Simulation summary

Compound, Space group, Case, experimental value, Functional, Result
trigonal KAgPtF6, P312, +2% biaxial strain in the (0001) plane, -, B3LYP, computed smallest direct gap 4.523 eV; median optical transition energy E_med 10.55 eV
tetragonal PbZn4Te5, I-4m2, -, -, DFT (r2SCAN), computed smallest direct gap 1.652 eV
BeSiN2, P3m1, -, -, HSE06@PBE, computed smallest direct gap 5.458 eV
Hf2ZrGeO8, C2/m, -, -, evGW0@r2SCAN, computed smallest direct gap 4.450 eV
monoclinic ordered Na0.5Li0.5VSe1.5S0.5, C2/m, "+3% biaxial strain in the (001) plane, other dimensions held", -, GW (G₀W₀@HSE06), computed smallest direct gap 1.069 eV
monoclinic Pb3SnS4, C2/c, "-1.5% uniaxial strain along [001], other dimensions held", -, HSE03, computed smallest direct gap 0.225 eV
orthorhombic ordered Hg0.75Zn0.25Te, Amm2, -, -, SOGGA11, computed smallest direct gap 0.368 eV
triclinic C7H10Se5, P1, -, -, DFT (r2SCAN), computed smallest direct gap 1.721 eV
monoclinic ordered InGa0.5Al0.5O3, Cm, "+1% biaxial strain in the (010) plane, other dimensions held", -, DFT (PBEsol), computed smallest direct gap 1.815 eV
orthorhombic MgAg2SnS4, I222, -, -, DFT (PBEsol), computed smallest direct gap 1.250 eV
cubic SiH4, I-43m, at 1 GPa, -, HSE06+D3, computed smallest direct gap 7.962 eV; directional harmonic mean hole mass ⟨1/mh*⟩⁻¹ 1.069 m0
Ag2InAlS2TeSe, P1, -, -, hybrid DFT (HSE06), computed smallest direct gap 1.743 eV
monoclinic In2S3, Cc, "-4.5% uniaxial strain along [010], other dimensions held", "unstrained In2S3 (β, I41/amd): smallest direct gap 2.0 eV (300 K, optical)", DFT (PBEsol), computed smallest direct gap 1.556 eV
tetragonal Ag2MgSiO4, I-4, at 2 GPa, -, DFT (PBEsol), computed smallest direct gap 0.968 eV
rhombohedral Sn4ZnSe2Te3, R3m, -, -, evGW0@r2SCAN, computed smallest direct gap 0.869 eV
In2Ga2P2AsSb, C2, -, -, r2SCAN+rVV10, computed smallest direct gap 0.548 eV
trigonal Pb5HgSeTe5, P3m1, -, -, DFT (r2SCAN), computed smallest direct gap 1.040 eV
tetragonal ordered MgSn0.5Si0.5N2, I-4, -, -, DSH, computed smallest direct gap 4.370 eV
CF2OS, P21/c, -2.25% biaxial strain in the (010) plane, -, HSE06+D3, computed smallest direct gap 4.965 eV
rock-salt NaF, Fm-3m, +1.6% biaxial strain in the (001) plane, "unstrained NaF (NaCl structure, Fm-3m): band gap 11.6 eV", GW (G₀W₀@LDA), computed smallest direct gap 10.94 eV
6H hexagonal perovskite Ba3SrTa2O9, -, +2.4% biaxial strain in the (0001) plane, -, DD-r2SCANH, computed smallest direct gap 6.669 eV
cubic Kr, Im-3m, at 1 GPa, Kr (Fm-3m) at ambient pressure: band gap 11.59 eV, HSE06+D3, computed smallest direct gap 8.745 eV
cubic NaPbTiBiO6, F-43m, -, -, mBJ, computed smallest direct gap 1.633 eV
B-type Sc2O3, C2/m, at 3 GPa, Sc2O3 (Ia-3) at ambient pressure: band gap 5.7 eV, SG4, computed smallest direct gap 3.791 eV
monoclinic ordered CuBSTe0.5Se0.5, C2, -, -, DD-RSH-CAM+SOC, computed smallest direct gap 2.299 eV
rhombohedral ZnH12TeO9, R3, -, -, GW (G₀W₀@HSE06), computed smallest direct gap 7.222 eV
rhombohedral PtZr3S6Se2, R-3m, "+1.6% uniaxial strain along [0001], other dimensions held", -, r2SCAN50, computed smallest direct gap 3.550 eV
monoclinic Ba2PbO2S2, P2_1/m, -, -, evGW0@r2SCAN, computed smallest direct gap 2.576 eV
orthorhombic Bi2S3, -, -, Bi2S3 (Pnma): smallest direct gap 1.7 eV (electrodeposited film), HSE06+D3(BJ), computed smallest direct gap 2.061 eV
C10H14MgN4O8, P-1, -0.75% biaxial strain in the (001) plane, -, r2SCAN+D3(BJ)-ATM, computed smallest direct gap 3.556 eV
CaBSbO5, P3121, -, -, optB88-vdW, computed smallest direct gap 1.534 eV
triclinic C6H12Se2, P-1, at 0.5 GPa, -, HSE06+D3, computed smallest direct gap 2.873 eV